SnSr2 [Fm-3m, #225], at 2 GPa by PBEsol on HSE06 bands + SOC -> direction-averaged μe at 300 K 74.31 cm2/V·s, 300 K hole mobility μp, avg. over crystal directions 24.69 cm2/V·s
RhKS2 [P-3m1, #164] by PBEsol on HSE06 bands + SOC -> direction-averaged μe at 300 K 114.7 cm2/V·s, mobility of electrons within the basal plane at T = 300 K 142.0 cm2/V·s, electron mobility along the c axis at 300 K 59.94 cm2/V·s, 300 K hole mobility μp, avg. over crystal directions 15.73 cm2/V·s, μh (⊥ c, 300 K) 19.05 cm2/V·s, c-axis hole mobility at 300 K 9.093 cm2/V·s
Zn2BeSe3 [P3m1, #156] by PBEsol on HSE06 bands + SOC -> direction-averaged μe at 300 K 683.7 cm2/V·s, mobility of electrons within the basal plane at T = 300 K 673.2 cm2/V·s, electron mobility along the c axis at 300 K 704.7 cm2/V·s, 300 K hole mobility μp, avg. over crystal directions 108.5 cm2/V·s, μh (⊥ c, 300 K) 138.9 cm2/V·s, c-axis hole mobility at 300 K 47.86 cm2/V·s
SnNaP [P6_3mc, #186] by PBEsol on HSE06 bands + SOC -> direction-averaged μe at 300 K 227.0 cm2/V·s, electron mobility along the c axis at 300 K 152.0 cm2/V·s, 300 K hole mobility μp, avg. over crystal directions 40.99 cm2/V·s, μh (⊥ c, 300 K) 6.966 cm2/V·s, c-axis hole mobility at 300 K 109.0 cm2/V·s
SrLiN [P4_2/mmc, #131] by PBEsol on HSE06 bands + SOC -> direction-averaged μe at 300 K 294.2 cm2/V·s, mobility of electrons within the basal plane at T = 300 K 260.9 cm2/V·s, electron mobility along the c axis at 300 K 360.8 cm2/V·s
B2AsSb [P-4m2, #115], -2.25% uniaxial strain along [001] by PBEsol on HSE06 bands + SOC (remark: doubtful) -> direction-averaged μe at 300 K 1282 cm2/V·s, electron mobility parallel to the applied stress at 300 K 246.4 cm2/V·s, μn (⊥ stress, avg., 300 K) 1800 cm2/V·s, 300 K hole mobility μp, avg. over crystal directions 3334 cm2/V·s, hole mobility along the stress direction at 300 K 3591 cm2/V·s, average hole mobility perpendicular to the stress at 300 K 3205 cm2/V·s
CaCd2P2 [P-3m1] by PBEsol on HSE06 bands + SOC -> direction-averaged μe at 300 K 780.3 cm2/V·s, mobility of electrons within the basal plane at T = 300 K 861.5 cm2/V·s, electron mobility along the c axis at 300 K 618.0 cm2/V·s, 300 K hole mobility μp, avg. over crystal directions 99.53 cm2/V·s, μh (⊥ c, 300 K) 103.8 cm2/V·s, c-axis hole mobility at 300 K 91.00 cm2/V·s
half-Heusler RhHfAs [F-43m, #216] by PBEsol on HSE06 bands + SOC -> direction-averaged μe at 300 K 415.6 cm2/V·s, 300 K hole mobility μp, avg. over crystal directions 227.8 cm2/V·s
Na3AuO [Pm-3m], +2% biaxial strain in the (001) plane by PBEsol on HSE06 bands + SOC -> direction-averaged μe at 300 K 125.9 cm2/V·s, mean μe in the strained plane at 300 K 132.9 cm2/V·s, out-of-plane electron mobility at 300 K under in-plane strain 111.9 cm2/V·s
InGa3N4 [Amm2], -2% biaxial strain in the (001) plane by PBEsol on HSE06 bands + SOC -> direction-averaged μe at 300 K 2210 cm2/V·s, mean μe in the strained plane at 300 K 2243 cm2/V·s, out-of-plane electron mobility at 300 K under in-plane strain 2144 cm2/V·s, 300 K hole mobility μp, avg. over crystal directions 146.8 cm2/V·s, mean mobility of holes parallel to the strained plane at 300 K 177.4 cm2/V·s, hole mobility μh normal to the plane of strain at 300 K 85.48 cm2/V·s
MgGa2SnN4 [Pmm2] by PBEsol on HSE06 bands + SOC -> direction-averaged μe at 300 K 1401 cm2/V·s, 300 K hole mobility μp, avg. over crystal directions 20.42 cm2/V·s
AuZrMgLi [F-43m, #216] by PBEsol on HSE06 bands + SOC -> direction-averaged μe at 300 K 273.3 cm2/V·s, 300 K hole mobility μp, avg. over crystal directions 581.8 cm2/V·s
hafnium germanate [Cmmm, #65], at 10 GPa by PBEsol on HSE06 bands + SOC -> direction-averaged μe at 300 K 192.0 cm2/V·s
MgGeN2 [P3m1], -3% uniaxial strain along [0001] by PBEsol on HSE06 bands + SOC -> direction-averaged μe at 300 K 609.4 cm2/V·s, electron mobility parallel to the applied stress at 300 K 468.9 cm2/V·s, μn (⊥ stress, avg., 300 K) 679.6 cm2/V·s
wurtzite InN [P63mc], +1.5% shear strain between [1-100] and [0001] by PBEsol on HSE06 bands + SOC (remark: doubtful: the differences between the cells may be largely numerical noise or rounding) -> direction-averaged μe at 300 K 5398 cm2/V·s [expt.: unstrained InN (wurtzite, P63mc): electron mobility 3200 cm²/(V s)]
GeSi2 [P3m1, #156], -2.4% uniaxial strain along [0001] by PBEsol on HSE06 bands + SOC (remark: doubtful) -> direction-averaged μe at 300 K 602.4 cm2/V·s, electron mobility parallel to the applied stress at 300 K 368.0 cm2/V·s, μn (⊥ stress, avg., 300 K) 719.5 cm2/V·s, 300 K hole mobility μp, avg. over crystal directions 3031 cm2/V·s, average hole mobility perpendicular to the stress at 300 K 1258 cm2/V·s
defect zinc-blende Si3P4 by PBEsol on HSE06 bands + SOC -> direction-averaged μe at 300 K 300.9 cm2/V·s, 300 K hole mobility μp, avg. over crystal directions 122.8 cm2/V·s
Al2InN3 [P3m1, #156], +3% uniaxial strain along [0001] by PBEsol on HSE06 bands + SOC -> direction-averaged μe at 300 K 882.8 cm2/V·s, electron mobility parallel to the applied stress at 300 K 1094 cm2/V·s, μn (⊥ stress, avg., 300 K) 777.2 cm2/V·s, 300 K hole mobility μp, avg. over crystal directions 23.93 cm2/V·s, hole mobility along the stress direction at 300 K 0.295 cm2/V·s, average hole mobility perpendicular to the stress at 300 K 35.76 cm2/V·s
zinc-blende MgSe [F-43m], -1.2% biaxial strain in the (111) plane by PBEsol on HSE06 bands + SOC -> direction-averaged μe at 300 K 321.4 cm2/V·s, mean μe in the strained plane at 300 K 316.2 cm2/V·s, out-of-plane electron mobility at 300 K under in-plane strain 331.8 cm2/V·s, 300 K hole mobility μp, avg. over crystal directions 21.77 cm2/V·s, mean mobility of holes parallel to the strained plane at 300 K 28.31 cm2/V·s, hole mobility μh normal to the plane of strain at 300 K 8.701 cm2/V·s
zinc-blende aluminum phosphide [F-43m, #216], +0.5% biaxial strain in the (110) plane by PBEsol on HSE06 bands + SOC -> direction-averaged μe at 300 K 533.9 cm2/V·s, mean μe in the strained plane at 300 K 556.3 cm2/V·s, out-of-plane electron mobility at 300 K under in-plane strain 488.9 cm2/V·s, 300 K hole mobility μp, avg. over crystal directions 137.6 cm2/V·s, mean mobility of holes parallel to the strained plane at 300 K 81.09 cm2/V·s, hole mobility μh normal to the plane of strain at 300 K 250.5 cm2/V·s [expt.: unstrained AlP (F-43m): electron mobility 80 cm²/(V s) (295 K, Hall mobility)]
NaAsTe2 [R3m, #160] by PBEsol on HSE06 bands + SOC -> direction-averaged μe at 300 K 469.3 cm2/V·s, mobility of electrons within the basal plane at T = 300 K 636.6 cm2/V·s, electron mobility along the c axis at 300 K 134.5 cm2/V·s, 300 K hole mobility μp, avg. over crystal directions 35.16 cm2/V·s, μh (⊥ c, 300 K) 43.04 cm2/V·s, c-axis hole mobility at 300 K 19.38 cm2/V·s
ScMgNO [P4/mmm, #123], +2.4% uniaxial strain along [001] by PBEsol on HSE06 bands + SOC (remark: doubtful) -> direction-averaged μe at 300 K 479.1 cm2/V·s, electron mobility parallel to the applied stress at 300 K 36.89 cm2/V·s, hole mobility along the stress direction at 300 K 30.96 cm2/V·s
CaZn2As2 [P-3m1] by PBEsol on HSE06 bands + SOC -> direction-averaged μe at 300 K 224.0 cm2/V·s, mobility of electrons within the basal plane at T = 300 K 314.0 cm2/V·s, electron mobility along the c axis at 300 K 43.91 cm2/V·s, 300 K hole mobility μp, avg. over crystal directions 264.2 cm2/V·s, μh (⊥ c, 300 K) 316.1 cm2/V·s, c-axis hole mobility at 300 K 160.2 cm2/V·s
GaSi2HS [P3m1, #156] by PBEsol on HSE06 bands + SOC (remark: doubtful) -> direction-averaged μe at 300 K 437.4 cm2/V·s, mobility of electrons within the basal plane at T = 300 K 481.7 cm2/V·s
AlPtTa [F-43m, #216] by PBEsol on HSE06 bands + SOC -> direction-averaged μe at 300 K 1023 cm2/V·s, 300 K hole mobility μp, avg. over crystal directions 275.3 cm2/V·s
wurtzite cadmium selenide, -1% uniaxial strain along [1-100] by PBEsol on HSE06 bands + SOC -> direction-averaged μe at 300 K 733.7 cm2/V·s, electron mobility parallel to the applied stress at 300 K 733.9 cm2/V·s, μn (⊥ stress, avg., 300 K) 733.6 cm2/V·s, 300 K hole mobility μp, avg. over crystal directions 43.28 cm2/V·s, hole mobility along the stress direction at 300 K 60.29 cm2/V·s, average hole mobility perpendicular to the stress at 300 K 34.78 cm2/V·s [expt.: CdSe (P63mc): hole mobility 75 cm²/(V s) (single crystal, 298 K, drift mobility, semi-insulating, vapour-grown, transient EBC time-of-flight); unstrained CdSe (hexagonal (α), P63mc): electron mobility 650 cm²/(V s)]
CuAu-ordered Ga0.5Al0.5N by PBEsol on HSE06 bands + SOC -> direction-averaged μe at 300 K 1102 cm2/V·s, mobility of electrons within the basal plane at T = 300 K 1180 cm2/V·s, electron mobility along the c axis at 300 K 945.8 cm2/V·s, 300 K hole mobility μp, avg. over crystal directions 69.30 cm2/V·s, μh (⊥ c, 300 K) 73.76 cm2/V·s, c-axis hole mobility at 300 K 60.36 cm2/V·s [expt.: Ga0.5Al0.5N (alloy, P63mc): electron mobility 33.6 cm²/(V s) (film, doped, 1.4e+18 carriers per cm³, 295 K, Hall mobility, van der Pauw Hall effect); Ga0.5Al0.5N (alloy, wurtzite, P63mc): hole mobility 2.7 cm²/(V s) (film, 2.2e+17 carriers per cm³, p-type, Mg-doped, on AlN/sapphire template)]
CaLiSb [P4/nmm, #129] by PBEsol on HSE06 bands + SOC -> direction-averaged μe at 300 K 59.66 cm2/V·s, mobility of electrons within the basal plane at T = 300 K 75.95 cm2/V·s, electron mobility along the c axis at 300 K 27.09 cm2/V·s, 300 K hole mobility μp, avg. over crystal directions 148.4 cm2/V·s, μh (⊥ c, 300 K) 193.1 cm2/V·s, c-axis hole mobility at 300 K 59.02 cm2/V·s
AlBN2 [P3m1, #156], +2.25% shear strain between [11-20] and [1-100] by PBEsol on HSE06 bands + SOC -> direction-averaged μe at 300 K 124.5 cm2/V·s
InScY2N4 [Cmmm, #65], at 2.5 GPa by PBEsol on HSE06 bands + SOC -> direction-averaged μe at 300 K 279.0 cm2/V·s
AlIn2ScN4 [I-4, #82] by PBEsol on HSE06 bands + SOC -> direction-averaged μe at 300 K 425.1 cm2/V·s, mobility of electrons within the basal plane at T = 300 K 445.9 cm2/V·s, electron mobility along the c axis at 300 K 383.6 cm2/V·s
AuSr2Sb [Fm-3m, #225] by PBEsol on HSE06 bands + SOC -> direction-averaged μe at 300 K 333.2 cm2/V·s, 300 K hole mobility μp, avg. over crystal directions 405.6 cm2/V·s